First-principles data

HSE06@PBE run on trigonal Zn8S5Se3 (No. 156), -2% uniaxial strain along [1-100] finished: theoretical VBM–CBM gap = 2.41 eV
GGA-PBE run on hcp Cu (P63/mmc), -0.8% biaxial strain in the (0001) plane finished: theoretical VBM–CBM gap = 0.00 eV [observed: unstrained Cu (Fm-3m): band gap = 0 eV (a metal, no gap)]
DFT-LDA run on Cd2ZnSeTe2 (Imm2) finished: theoretical VBM–CBM gap = 0.54 eV
HSE06@PBE run on orthorhombic Na2PtO2 (No. 71) finished: theoretical VBM–CBM gap = 3.12 eV
PBEsol+U run on orthorhombic distrontium copper trioxide (No. 71), -1.5% uniaxial strain along [010] finished: theoretical VBM–CBM gap = 0.00 eV [observed: unstrained Sr2CuO3 (single-chain cuprate, Immm): band gap = 1.5 eV]
mBJ run on GaAlN2O8 (C2), +1.6% biaxial strain in the (001) plane, other dimensions held finished: theoretical VBM–CBM gap = 6.80 eV
HSE06@PBE run on Sb2S3 (R-3m) finished: theoretical VBM–CBM gap = 0.56 eV [observed: Sb2S3 (orthorhombic stibnite, Pnma): band gap = 1.7 eV (single crystal, optical absorption)]
GGA-PBEsol run on orthorhombic Rb5Cl3Br2 (No. 71), -0.5% biaxial strain in the (001) plane finished: theoretical VBM–CBM gap = 4.43 eV
r2SCAN+rVV10 run on trigonal Al3PAsSb (No. 156) finished: theoretical VBM–CBM gap = 0.71 eV
HSE run on NbH5 (I4/m) finished: theoretical VBM–CBM gap = 0.00 eV
r²SCAN run on cubic Na2HgSn (No. 216) finished: theoretical VBM–CBM gap = 0.00 eV
GW (G₀W₀@PBE) run on Sr2TiPbO6 (I4/m) finished: theoretical VBM–CBM gap = 2.55 eV
PW91 run on tetragonal zirconium(IV) oxide (No. 137) finished: theoretical VBM–CBM gap = 4.06 eV [observed: band gap = 5.8 eV (tetragonal)]
GGA-PBE run on CuBr2, sheet finished: theoretical VBM–CBM gap = 0.00 eV
GGA-PBEsol run on Nb3Mo3AgAl (Pmm2), +2.4% uniaxial strain along [010], other dimensions held finished: theoretical VBM–CBM gap = 0.00 eV
GGA-PBEsol run on tetragonal Re2AgIn (No. 123) finished: theoretical VBM–CBM gap = 0.00 eV